DFT results

With r2SCAN, we obtain for Ba2La2MgTi3O12 [R-3m] a volume of 12.4 Å^3/atom.

With PBEsol, we obtain for monoclinic ScIn4S6 [C2/m] a volume of 22.2 Å^3/atom.

With r2SCAN, we obtain for tetragonal TiW8Bi [P4/nmm] a volume of 17.4 Å^3/atom.

Calculations on Zn3AsP [Pmm2] with r²SCAN+rVV10 yield a volume of 18.7 Å^3/atom.

With r²SCAN+rVV10, we obtain for orthorhombic LaAsSe [Pnma] a volume of 25.7 Å^3/atom.

Calculations on La7Te8 [Cmcm] with r²SCAN+rVV10 yield a volume of 34.9 Å^3/atom.

With r2SCAN, we obtain for CaPd3Ti4O12 [Im-3] a volume of 10.5 Å^3/atom. As measured, it has a volume of 10.54 Å³/atom (300 K, diffraction).

Calculations on orthorhombic NaLiTe [Pnma] with r²SCAN+rVV10 yield a volume of 24.1 Å^3/atom. As measured, it has a volume of 25.07 Å³/atom (diffraction).

With r2SCAN, we obtain for monoclinic Ru8Ga4Sn9 [C2/c] a volume of 17.6 Å^3/atom.

Calculations on orthorhombic Co4AlB4 [Immm] with r2SCAN yield a volume of 8.4 Å^3/atom.

Calculations on hexagonal tricopper germanide [P63/mmc] with r2SCAN yield a volume of 12.4 Å^3/atom.

With r2SCAN, we obtain for rhombohedral YAlF6 [R-3] a volume of 14.6 Å^3/atom.

With r²SCAN+rVV10, we obtain for RuSi [F-43m] a volume of 18.3 Å^3/atom.

With r2SCAN, we obtain for tetragonal Dy2YPbB [P4/mmm] a volume of 25.4 Å^3/atom.

Calculations on MnPd3 [I4/mmm] with r2SCAN yield a volume of 14.9 Å^3/atom.

Calculations on W4IrC3 [P-6m2] with r2SCAN yield a volume of 11.6 Å^3/atom.

With r2SCAN, we obtain for LaMo2Si2C [P4/mmm] a volume of 16.4 Å^3/atom.

Calculations on orthorhombic ZrNb2ON4 [Cmc21] with SCAN yield a volume of 13.3 Å^3/atom.

Calculations on orthorhombic Ca3AlSb3 [Pnma] with r2SCAN yield a volume of 29.7 Å^3/atom.

Calculations on orthorhombic Rb4NaLu3Ta2O12 [P21212] with r²SCANh yield a volume of 16.6 Å^3/atom.

With r2SCAN, we obtain for cubic Ta4C3N [Pm-3m] a volume of 11.0 Å^3/atom.

With r2SCAN, we obtain for rhombohedral LiCa2MgN2 [R3m] a volume of 17.0 Å^3/atom.

Calculations on monoclinic SrSc3Te6 [C2/m] with PBEsol yield a volume of 32.9 Å^3/atom.

With r²SCAN+U, we obtain for monoclinic CuAlF5 [C2/c] a volume of 11.3 Å^3/atom.

Calculations on CdSiN2 [Pna21] with r²SCAN+rVV10 yield a volume of 11.8 Å^3/atom.

Calculations on TlAgS2 [I-42d] with r2SCAN yield a volume of 25.7 Å^3/atom.

With HSEsol, we obtain for trigonal Ga2AlAs3 [P3m1] a volume of 22.4 Å^3/atom.

With r²SCAN+U, we obtain for FeSbO4 [I41md] a volume of 11.1 Å^3/atom.

Calculations on monoclinic AgHg2GaTe4 [Pc] with r²SCAN+rVV10 yield a volume of 32.3 Å^3/atom.

Calculations on monoclinic K6AlO3 [C2/m] with r2SCAN yield a volume of 41.4 Å^3/atom.

With r²SCAN+rVV10, we obtain for cubic LiSbSe2 [Fd-3m] a volume of 22.8 Å^3/atom.

Calculations on cubic Sc3TiPt4 [Im-3m] with PBEsol yield a volume of 16.8 Å^3/atom.